Calculated properties

RuAl2 intermetallic [I4/mmm, no. 139] | DFT (r2SCAN) | unit-cell parameter a: 3.122 Å | unit-cell parameter c: 8.440 Å
ordered MoS1.5Se0.5 [P21/m, no. 11] | rev-vdW-DF2 | unit-cell parameter a: 5.539 Å | cell parameter along the b axis: 3.200 Å | unit-cell parameter c: 12.56 Å | mass density: 5.475 g/cm3 | avg. NN distance rNN: 2.429 Å | conventional unit cell angle β: 90.45 deg
tungsten molybdenum carbide WMoC [I-4m2, no. 119], neutral missing carbon atom (v_C) (next to 4 Mo and 2 W), 30-atom supercell | DFT (r2SCAN) | average nearest-neighbor outward relaxation at the defect site: -0.045 Å | maximum displacement of a host atom from its unrelaxed position: 0.163 Å
nickel tin antimonide Ni3Sn2Sb2 [C2/m, no. 12], (001) facet, 10.2-Å-thick slab | DFT-LDA | work function Φ: 4.59 eV
niobium molybdenum selenide NbMoSe4 [Pmmn, no. 59] | MACE-MPA-0 (machine-learned potential) (remark: doubtful: it includes the strain energy of another functional's geometry) | E_f: -0.72 eV per atom
C15 ScNi2, substitutional copper impurity at the nickel site (Cu_Ni), 1 out of 16 | DFT-LDA (remark: doubtful: it includes the strain energy of another functional's geometry) | substitution energy E_sub: 0.48 eV
Hf5Ga3 intermetallic [P63/mcm, no. 193], neutral missing gallium atom (v_Ga), 32-site supercell, μ_Ga at the Ga-rich limit | DFT (PBEsol) (remark: doubtful: it includes the strain energy of another functional's geometry) | E_f: 3.87 eV
Ni3Sn [Pmmn], (100) surface, 4.3 Å film | MACE-MPA-0 (machine-learned potential) | γ_surf: 1.26 J m⁻²
ordered TaAs0.5P0.5(010) slab [Imm2, no. 44], 6.8-Å-thick slab | DFT (PBE) | work function Φ: 4.72 eV
Ba2N [R-3m] | DFT (PBEsol) | V/N: 33.8 Å³ per atom; vs measured: volume = 35.03 Å³/atom (293 K, diffraction)
zincblende gallium nitride | PBE0 | computed electronic band gap: 3.52 eV; vs measured: band gap = 3.3 eV (zincblende, 0 K, direct)
zinc-blende SiGe [F-43m] | DFT (PBE) | shear modulus (VRH average): 56.46 GPa | aggregate Young's modulus Y (VRH): 135.1 GPa | elastic stiffness c11: 131.3 GPa | elastic stiffness c12: 45.65 GPa | elastic stiffness c44: 67.90 GPa | isotropic Poisson ratio (VRH): 0.197